First-principles data

Ga2GeO5 [Cc] by r2SCAN+U+rVV10 -> volume 9.7 Å³ per atom
USc2Zr2Pt5 [Cmcm] by r2SCAN -> formation energy -1.16 eV per atom
Na2ZrF6 [Fm-3m] by HSE06 -> formation energy -3.30 eV per atom
PdZn [P213], no spin by r2SCAN -> density 9.93 g/cm³, cohesive energy 3.28 eV/atom, states at Fermi level 0.398 per eV per atom
VF2 [Pa-3] by r2SCAN+U+rVV10 -> volume 11.2 Å³ per atom [lab value: VF2 (P42/mnm): volume 12.44 Å³/atom (diffraction)]
BeMnWBr7 [C2221] by r2SCAN+U+rVV10 -> net magnetic moment 0.00 μB per atom
Li2MgGeS4 [Pmn21] by r2SCAN -> net magnetic moment 0.00 μB per atom
CsNbCl6 [P6322] by PBE -> volume 47.7 Å³ per atom
ZrTi4Be2N2 [I4/mmm] by r2SCAN -> bulk modulus 163 GPa
Cs4Au2O [Pmma] by HSE06 -> calculated band gap 1.59 eV
La2BiH3 [C2/m] by r2SCANh -> calculated band gap 1.15 eV
Sc2S2ICl [Pmm2] by r2SCAN+D3 -> density 3.35 g/cm³, energy above competing phases 4 meV/atom
Sc2O3 [Fddd] by PBE -> formation energy -3.39 eV per atom [lab value: Sc2O3 (C-type (bcc), Ia-3): formation enthalpy -1909 kJ/mol, or -3.957 eV/atom (298.15 K)]
Li2MnCl4 [C2/m] by r2SCAN -> density 2.46 g/cm³, energy above competing phases 27 meV/atom, cohesive energy 3.51 eV/atom
2H-CdI2 by HSEsol -> net magnetic moment 0.00 μB per atom
LuNi2Be3 [P6/mmm] by r2SCAN -> formation energy -0.38 eV per atom